DFT results

Calculations on Nb4Al2CN (P-3m1) with DFT-PBEsol yield a cell volume per atom of 14.1 Å^3/atom.
Calculations on NbPt (P63/mmc) with r2SCAN+SOC yield a formation enthalpy of -0.24 eV atom⁻¹.
With MACE-MPA-0 (machine-learned potential), we obtain for Au2BiSn (P-6m2) a formation enthalpy of -0.12 eV atom⁻¹.
Calculations on ZrNbMo2 (Fm-3m) with MACE-MPA-0 (machine-learned potential) (remark: without LO-TO splitting) yield a top zone-centre optical mode of 192 1/cm.
Calculations on InAl2Sb2As (I-4m2) with DFT-PBEsol yield a calculated band-gap energy of 0.34 eV.
Experiment gives GaP (F-43m) a hole mass of 0.5 m_e (mean value). Calculations on gallium monophosphide with DFT-PBEsol yield a hole effective mass (harmonic mean over directions) of 0.206 m_0 and a frequency of the highest optical mode at Γ in the computed cell of 359.1 1/cm.
Calculations on D022 TiAl3 (I4/mmm) with DFT-PBE (remark: without LO-TO splitting) yield a top zone-centre optical mode of 344 1/cm.
With DFT-PBEsol, we obtain for InAlP2 (P-4m2) (under biaxial strain of +0.8% in the (100) plane) a CBM effective mass of 0.34 m_0.
Calculations on LiAg (R-3m) with DFT-PBEsol yield a Debye temperature ΘD from the average sound velocity of 193.6 K.
Calculations on NiIr3 (P4/mmm) with DFT-PBE yield a density of states N(E) averaged over approximately EF ± 0.2 eV of 1.084 states/eV per atom and an average Fermi velocity of 4.161 10⁵ m/s.
Calculations on Ga2AlP2Sb (I-4m2) with DFT-PBEsol yield a CBM effective mass of 0.10 m_0.
Experiment gives KTaO3 (Pm-3m) a smallest direct gap of 4.35 eV (single crystal, spectroscopic ellipsometry). Calculations on perovskite potassium metatantalate with DFT (LDA) yield a calculated minimum direct band gap of 2.732 eV.